Formula; Space group; System; Theory; Result; measured
Tl6SI4; P4/mnc; -; HSE06+D3; calculated electronic band gap 1.88 eV; band gap 2.04 eV
YNaTe₄O₁₀; P4₂/nbc, no. 133; geometry: r2SCAN; DD-r2SCANH with spin-orbit coupling; calculated electronic band gap 5.68 eV; -
palladium hydride; Fm-3m, no. 225; -; optB88-vdW; lattice constant a 4.137 Å; a = 4.085 Å (diffraction)
MgO; Fm-3m; on the r2SCAN structure; HSE06 with spin-orbit coupling; calculated electronic band gap 6.53 eV; band gap 7.6 eV
D022 Pd₃Ta; -; -; vdW-DF2; net magnetization 0.00 μB/atom; -
B1 hafnium carbide; -; -; HSEsol; formation energy from the elements -1.07 eV per atom; formation enthalpy -227 kJ/mol (298 K, combustion calorimetry)
α-bismuth triborate; C2, no. 5; -; PBE0; calculated electronic band gap 6.16 eV; band gap 4.55 eV (single crystal)
spinel V₂MnO₄; -; -; r2SCAN+rVV10; cohesive energy E_coh 6.05 eV per atom; -
rocksalt zirconium carbide; -; -; r2SCANh; "rigidity modulus μ of the isotropic aggregate 179 GPa; E (polycrystalline average) 427 GPa; Poisson's ratio (polycrystalline average) 0.197; stiffness matrix element C11 484 GPa; stiffness matrix element C12 110 GPa; stiffness matrix element C13 110 GPa"; shear modulus 170 GPa (single crystal), Young's modulus 400 GPa (ceramic, typical value), Poisson's ratio 0.2, C11 472 GPa (cubic, single crystal, 298 K), C12 98.7 GPa (single crystal, 298 K, carbon-deficient, ZrC0.89 to ZrC0.94)
GaHfPd₂; Fm-3m, no. 225; -; PET-OMat (a learned potential that was trained on PBE), at its own relaxed structure and not DFT's; average volume per atom 16.6 Å^3/atom; -
A-type lanthana; -; -; BEEF-vdW; average volume per atom 16.9 Å^3/atom; La2O3 (Ia-3): volume 18.62 Å³/atom (diffraction)
Bi₂SrO₆; P-31m, no. 162; -; r2SCAN+rVV10, corrected for spin-orbit coupling; formation energy from the elements -1.45 eV per atom; -
pyrochlore lanthanum hafnate; Fd-3m, no. 227; -; hybrid DFT (HSE06); lattice constant a 10.764 Å; a = 10.77 Å (pyrochlore)
cesium hydroxide; Cmc2₁, no. 36; -; r2SCANh; calculated lowest direct bandgap 5.39 eV; -
Th3N4; R-3m; -; DFT (r2SCAN); cohesive energy E_coh 7.12 eV per atom; -
GdNi; Cmcm; -; BEEF-vdW; "lattice constant a 3.790 Å; b-axis lattice constant 10.486 Å; unit cell dimension c 4.261 Å"; a = 3.778, b = 10.334, c = 4.238 Å (295 K, on the paper's own axes)
hexagonal close-packed technetium; -; -; r2SCAN+rVV10; average volume per atom 14.1 Å^3/atom; volume 14.30 Å³/atom (diffraction)
rutile TiO2; P42/mnm; -; DFT (LDA); "stiffness matrix element C33 528 GPa; stiffness matrix element C44 125 GPa; stiffness matrix element C66 245 GPa"; C33 479 GPa (rutile, single crystal), C44 124 GPa, C66 194 GPa (rutile, single crystal, 293 K)
LaV2Al20; Fd-3m; -; r2SCANh; average volume per atom 16.4 Å^3/atom; volume 16.99 Å³/atom (diffraction)
L21 SnZrNi₂; -; -; r2SCAN+rVV10; cohesive energy E_coh 5.34 eV per atom; -
daubréelite (iron chromium sulfide); -; -; r2SCANh; net magnetization 0.29 μB/atom; saturation moment per atom 0.214 μB (spinel)
hexagonal holmium manganite; P6₃cm, no. 185; -; revPBE+D3; compression modulus 158 GPa; -
Ba₆SbB₃S₁₂; P2₁/c, no. 14; -; PBE0; calculated electronic band gap 4.11 eV; -
scheelite calcium tungstate; -; -; BLYP; calculated electronic band gap 4.05 eV; -